DFT results

Within r²SCAN, Li₂SrTiO₄ in I4̄2m is found to have a total (electronic + ionic) dielectric constant of 9.6. CuBS₂ in I4̄2d (uniaxial strain ∥ [110]: +1%) was studied in HSE06, where its calculated band gap equals 2.74 eV. In the lab, unstrained CuBS2 (I-42d) shows a band gap of 3.61 eV (powder, UV-Vis diffuse reflectance). Within RS-DDH+SOC, RbK₂TlBr₄ in P2/m (+1.2% isotropic strain within the (001) plane) is found to have a calculated lowest direct bandgap of 5.767 eV. Within HSE06, SbGa₃Se₄S₂ in Cm is found to have a calculated band gap of 1.64 eV. Y₂NO in R3̄m was studied in LDA, where its D(E) averaged from about 0.2 eV below to about 0.2 eV above EF equals 0.236 states/eV per atom and its mean magnitude of the group velocity on the Fermi surface equals 8.325 10⁵ m/s. Within LDA, thortveitite-type In₂Si₂O₇ is found to have a cell volume per atom of 11.7 Å³ per atom. As measured, it has a volume of 11.89 Å³/atom (300 K, diffraction). Within PBEsol, Ta2ZnC in R-3m is found to have a direction-averaged ρλ of 24.56 10⁻¹⁶ Ω m², a ρλ figure of merit for basal-plane transport of 25.81 10⁻¹⁶ Ω m², a ρλ product along [001] of 22.39 10⁻¹⁶ Ω m², a polycrystalline Poisson's ratio ν (Hill average) of 0.285, a polycrystalline P-wave velocity of 5.020 km/s and a polycrystalline transverse sound velocity of 2.754 km/s. Within HSE06, Ta₂Nb₂CN in P3m1 is found to have a cell volume per atom of 13.6 Å³ per atom. AgCuHgSiS₄ in I4̄ was studied in HSE06 (remark: doubtful), where its harmonic average of the effective mass of holes over crystal directions equals 0.501 m_0. Within PBEsol, NbW3Mo2C3 in P3m1 is found to have a bulk modulus K of 303 GPa. Within PET-OMat-S (machine-learned potential), AgPd₅Al₄ in P4/mmm is found to have a lowest Γ-point phonon frequency excluding acoustic modes (imaginary reported as negative) of 54.32 cm^-1. Within PBEsol, NaRhTe₂ in P3̄m1 is found to have a bulk modulus K of 47 GPa. Ga₄PAs₂Sb in I4̄ was studied in GFN1-xTB (tight binding) (remark: without LO-TO splitting), where its top zone-centre optical mode equals 292 cm^-1. Within LDA+SOC, Sr₃FeCu₂O₆ in C2/m is found to have a net magnetization of 0.27 μB/atom. ordered AlP₀.₈As₀.₂ in I4̄m2 (at a pressure of 3 GPa) was studied in r²SCAN, where its cell volume per atom equals 20.3 Å³ per atom. Within MS1, Mg2Nb2O7 in C2/m is found to have a harmonic average of the effective mass of holes over crystal directions of 1.545 m_0. B₃P₂Bi in P3m1 was studied in LDA, where its cell volume per atom equals 14.1 Å³ per atom. Within optB88-vdW, Hf₂PtSe₆ in P3̄m1 is found to have a lowest Γ-point phonon frequency excluding acoustic modes (imaginary reported as negative) of -28.12 cm^-1. HfPtPdAu in I4̄m2 (in the unit cell of HfPtPdCu) was studied in r²SCAN, where its D(E) averaged from about 0.2 eV below to about 0.2 eV above EF equals 0.263 states/eV per atom and its mean magnitude of the group velocity on the Fermi surface equals 7.153 10⁵ m/s. AlSi₅Mo₂Ru₄ in I4/mmm was studied in HSE06, where its cell volume per atom equals 12.8 Å³ per atom. double perovskite Sr₂AlTaO₆ was studied in ωB97X, where its calculated band gap equals 10.42 eV. YPt₂In in Fm3̄m was studied in LDA (VWN), where its calculated band gap equals 0.00 eV. 2H-VSe₂ was studied in r2SCAN+rVV10, where its net magnetization equals 0.33 μB/atom. Within GFN1-xTB (tight binding), BeCu₂BrCl₃ in Cm (remark: without LO-TO splitting) is found to have a top zone-centre optical mode of 560 cm^-1.